| formula | space group | case | functional | remark | result | experiment |
|---|---|---|---|---|---|---|
| tetragonal SrHfO₃ | - | Sr-site Rb (Rb_{Sr}), 1 of 8 replaced | r²SCAN | - | lattice constant a 5.776 Å; lattice constant c 8.284 Å; mean distance from the doped site to its 8 nearest neighbours 2.926 Å; change in volume per atom 1.038 % | - |
| Ba2TiSnO6 | Fm-3m | neutral Ti vacancy, 40-atom cell | MGGAC | - | net spin moment of the cell 3.956 μB; largest spin moment on one atom 0.351 μB | - |
| InSiS₃ | C2/m | sheet, 2-layer stack | DFT-LDA | - | ionization potential 6.11 eV | - |
| WAg | Cmme | (001)-oriented surface, 9.3 Å thick | OFR2 | doubtful: it includes the strain energy of another functional's geometry | surface energy 1.14 J/m2 | - |
| MoMn2B4 | Immm | neutral B-on-Mn antisite, 35-atom cell | r2SCAN+rVV10 | - | density of states within about 0.4 eV of the Fermi level 0.353 states/eV per atom; spin polarisation near the Fermi level -3.65 %; net spin moment of the cell 18.23 μB; largest spin moment on one atom 2.340 μB | - |
| ordered Cs₀.₅Rb₀.₅ZnP | P3̄m1 | - | r²SCAN | - | hole mass (harmonic mean over directions) 0.219 m_e | - |
| CsK₄CuO₂Se | P4/mmm | Cu-site Zn (Zn_{Cu}), 1 of 4 replaced | r2SCAN+D4 | doubtful: the moment doesn't fit the electron count, so bands are partly filled on this k-mesh | net spin moment of the cell 0.750 μB; largest spin moment on one atom 0.034 μB | - |
| Z-phase TaCrN | - | (101)-oriented surface, 11.1 Å thick | MACE-MPA-0 (machine-learned potential) | - | surface energy 2.68 J/m2 | - |
| Cr₃Ge | Pm3̄n | Cr-site Ga (Ga_{Cr}), 1 of 24 replaced | r²SCAN | - | density of states within about 0.4 eV of the Fermi level 0.737 states/eV per atom | - |
| LaO₂ | C2/m | O-site P (P_{O}) (5-fold site), 1 of 36 replaced | GGA-PBEsol | - | net spin moment of the cell 1 μB; largest spin moment on one atom 0.141 μB | - |
| SrLaGa₂ | P2₁/m | - | r²SCAN | - | volume 29.6 Å³/atom | - |
| Hf₂Sn₃S₉Se | Cm | sheet, 2-layer stack | HSE06+D3(BJ) | - | calculated band gap 1.78 eV | - |
| pyrite-type GeN₂ | Pa3̄ | (001)-oriented surface, 11.7 Å thick | HSE | - | calculated smallest direct gap 2.929 eV | - |
| CuSeO₄ | Pnma | - | GGA-PBEsol | - | density of states within about 0.4 eV of the Fermi level 0.271 states/eV per atom; spin polarisation near the Fermi level -45.22 %; largest spin moment on one atom 0.636 μB | ordered moment 0.9 μB (for Cu, give or take 0.1, at 7.2 K, by neutron diffraction, on a powder) |
| bcc Au | - | Sc on a lattice site (Sc_{Au}), 1 of 32 replaced | r2SCAN+SOC | doubtful | substitution energy -2.57 eV | - |
| MnPt₃ | P6₃/mmc | Mn-site Cr (Cr_{Mn}), Cr doping level: 25% | PBEsol+DMFT | - | largest lasting moment of a d shell in the paramagnet 3.895 μB; largest instantaneous moment of a d shell 4.011 μB | - |
| MgYCo₂Cu₂ | Imm2 | - | DFT-LDA | doubtful: it includes the strain energy of another functional's geometry | energy of mixing from MgYCu4 and MgYCo4 in the F-43m structure 26.59 meV/atom | - |
| Ti₄CoPd | P4/mmm | (101)-oriented surface, 11.4 Å thick | WC | - | magnetic moment 0.00 μB/atom | - |
| Ni3Sb | I4/mmm | (100) surface, 5.5 Å film | HSE | - | work function 4.58 eV | - |
| CaPd₂GeSi | P4/nmm | neutral antisite Ge on the Pd sublattice (Ge_{Pd}) (4-fold site), 40-atom supercell, elemental reference states | HSE | doubtful: it includes the strain energy of another functional's geometry | formation energy 1.10 eV | - |
| Sc₂Cu₂Zn₃ | C2/m | (100)-oriented surface, 12.5 Å thick | HSE12s | - | work function 3.39 eV | - |
| ordered In₀.₇₅Ga₀.₂₅P₀.₇₅As₀.₂₅ | Amm2 | neutral P vacancy (V_{P}) (next to 1 Ga and 3 In), 32-atom supercell, elemental reference states | r²SCAN | - | formation energy 2.83 eV | - |
| Zr₂TiMo₃N₆ | P312 | neutral antisite Ti on the Mo sublattice (Ti_{Mo}) (site 1 of 3), 36-atom supercell, elemental reference states | HSE | doubtful: it includes the strain energy of another functional's geometry | formation energy -2.61 eV | - |
| YF₃ | P3̄c1 | (0001)-oriented surface, 6.9 Å thick | HISS+SOC | doubtful: it includes the strain energy of another functional's geometry | surface energy 0.58 J/m2 | - |